Computed values

| Formula | Space group | System | Method | Average volume per atom [A^3/atom] | experiment |
|---|---|---|---|---|---|
| BiSb₃S₃Te₃ | Imm2 | pressure: 2 GPa | MACE-MPA-0 (machine-learned potential) | 27.5 | - |
| Ga2Al4N3As3 | P3m1 | -0.8% uniaxial strain along [1-100] | PET-OMAD-S (machine-learned potential) | 16.1 | - |
| Rb₄Mg₂SnSi | Amm2 | - | PBEsol+D3(BJ) | 36.9 | - |
| HfPdCu | I4mm | -1.5% biaxial strain in the (110) plane | r2SCAN | 15.6 | - |
| Y4SiO8 | C2/m | at 6 GPa | PBEsol | 12.9 | - |
| CBr₃F | Pnma | pressure: 6 GPa | LDA | 18.3 | - |
| Li₂Ga₂SiS₆ | Cc | - | r2SCAN | 20.8 | - |
| CdF2 | Pnma | +2% biaxial strain in the (010) plane | PBEsol | 12.3 | unstrained CdF2 (Fm-3m): volume 13.03 Å³/atom (diffraction) |